Simulation summary

## Cd3HgS3Se (P4/mmm)
LAK results
remark: doubtful
optical extinction coefficient at a wavelength of 589 nm: 0.263

## Y3PdNiCuSi3 (P-6)
SevenNet-0 (machine-learned potential) results
bulk modulus K: 99 GPa

## Cs3Ag2I (P4/mmm), ε_[100] = +3%, uniaxial
N12-SX results
calculated energy band gap: 0.40 eV

## MnNi2 (P21/m)
SevenNet-0 (machine-learned potential) results
bulk modulus K: 166 GPa

## Zr3S2Se2Te2 (P3m1), ordering with P3m1 symmetry, 21% of pairs unlike
HSE06+D3(BJ) results
remark: doubtful: a label or description may not fit the structure that was computed
calculated energy band gap: 0.44 eV

## N (P-1), at 1 GPa
vdW-DF-cx results
harmonic mean of the directional hole effective masses: 4.417 m₀

## MoCuAl2 (P4/mmm), (100)-plane biaxial strain: +2.4%, cell clamped out of plane
r²SCAN results
density of states within about 0.2 eV of the Fermi energy: 0.677 states/eV per atom
mean Fermi velocity ⟨v_F⟩: 3.197 10⁵ m/s
energy difference ΔE with respect to the unstrained lattice: 16.37 meV atom⁻¹
mean in-plane stress σ_∥ (positive = tensile): 7.523 GPa

## ScO2 (C2/m), +2.4% biaxial strain in the (001) plane
r²SCAN results
harmonic mean of the directional hole effective masses: 1.629 m₀
mean in-plane stress σ_∥ (positive = tensile): 6.649 GPa

## Ga5InN6 (Pmm2)
DSH results
calculated minimum direct band gap: 2.480 eV

## HfZrTi2S4Se4 (C2/m), at 3 GPa
r²SCAN+SOC results
calculated energy band gap: 0.00 eV

## Ir3CuAl3 (R3m)
r²SCAN results
cell volume per atom: 14.1 Å³/atom

## Tl3AsSe3 (R3m), ε_[1-100] = +2.25%, uniaxial
PBEsol results
wavenumber of the lowest-lying optical phonon at the Brillouin zone centre (negative if imaginary): 20.25 cm^-1

## TaMo3S8 (Imm2)
GFN1-xTB (tight binding) results
remark: doubtful: it relaxed to a cell whose proportions differ from the given one's by over 8%
cell volume per atom: 17.4 Å³/atom

## FeMnCo2Ni8 (P-31m)
HSE06 results
density of states within about 0.4 eV of the Fermi energy: 0.332 states/eV per atom
near-E_F spin polarization: -36.94 %
maximum local spin moment: 3.828 μB

## rock-salt LaSb (Fm-3m)
PET-OMat-S (machine-learned potential) results
energy relative to the P4/mmm phase: -259.8 meV atom⁻¹

## Ba2Ca2SbBiSe (I4mm)
PBEsol results
harmonic mean of the directional hole effective masses: 0.361 m₀

## tetragonal LaVO4
HSE06 results
stiffness matrix element C33: 299.3 GPa
stiffness matrix element C44: 37.85 GPa
ν_H: 0.353
longitudinal acoustic velocity (polycrystalline average): 5.918 km s⁻¹
S-wave velocity of the polycrystalline material: 2.823 km s⁻¹
θ_D^el: 382.4 K

## La2MgN3 (Immm)
r²SCAN results
ρ_calc: 5.927 g cm⁻³
mean nearest-neighbour (NN) spacing: 2.208 Å
length of lattice vector a: 3.604 Å
b: 4.063 Å
lattice parameter c: 13.17 Å
average Mg-site bond length (4 nearest neighbors): 2.107 Å

## IrCu4 (Immm), with the lattice vectors of IrNi4
PBEsol results
mean nearest-neighbour (NN) spacing: 2.423 Å
average Cu-site bond length (12 nearest neighbors): 2.506 Å

## HfZrVS6 (Cm), spin-polarized, FM
BEEF-vdW results
density of states within about 0.4 eV of the Fermi energy: 0.405 states/eV per atom
near-E_F spin polarization: 84.66 %
maximum local spin moment: 1.118 μB

## MnCo2Al (Fm-3m), under biaxial strain of +1.6% in the (110) plane
v2-sregTM results
net spin moment: 1.00 Bohr magnetons per atom
observed: unstrained MnCo2Al (Fm-3m): saturation moment per atom = 0.99 μB (polycrystal, 5 K, SQUID magnetometry)

## tetragonal perovskite SrSnO3, (001)-plane biaxial strain: +3%, cell clamped out of plane
PBEsol results
energy difference ΔE with respect to the unstrained lattice: 22.33 meV atom⁻¹
mean in-plane stress σ_∥ (positive = tensile): 8.689 GPa

## Ru4Ni5Pt (Amm2)
HSE06 results
remark: doubtful: it includes the strain energy of another functional's geometry
formation enthalpy: 0.23 eV per atom

## In2Ga2N3As (R3m)
r²SCAN results
formation enthalpy: -0.17 eV per atom

## Ca4Ti3O10 (I4/mmm)
SevenNet-0 (machine-learned potential) results
formation enthalpy: -3.12 eV per atom
observed: Ca4Ti3O10 (Pbca): formation enthalpy = -5671.7 kJ/mol (298 K)

## Hf2SnS2Se4 (P3m1)
LDA results
remark: doubtful: the gap is so narrow that the bands may be inverted
harmonic mean of the directional hole effective masses: 0.243 m₀

## Pt3Co4Ni (Pm)
MACE-MPA-0 (machine-learned potential) results
remark: without LO-TO splitting
highest phonon wavenumber at q = 0 (without LO–TO splitting): 241 cm^-1

## Hf2MnFe3 (R-3m)
PBEsol results
calculated energy band gap: 0.00 eV

## Ca3PClBr2 (P4/mmm)
HLE16 results
CBM effective mass: 0.64 m₀

## MgLa2HfO6 (R3), with the lattice vectors of MgY2HfO6
PBEsol results
mean nearest-neighbour (NN) spacing: 2.080 Å
average La-site bond length (6 nearest neighbors): 2.487 Å

## LiFeC2O6 (R-3)
HSE06 results
remark: not the ground state
calculated energy band gap: 3.37 eV

## chalcopyrite AgGaTe2, at 1 GPa
HSE06 results
calculated energy band gap: 1.26 eV
observed: AgGaTe2 (I-42d) at ambient pressure: band gap = 1.32 eV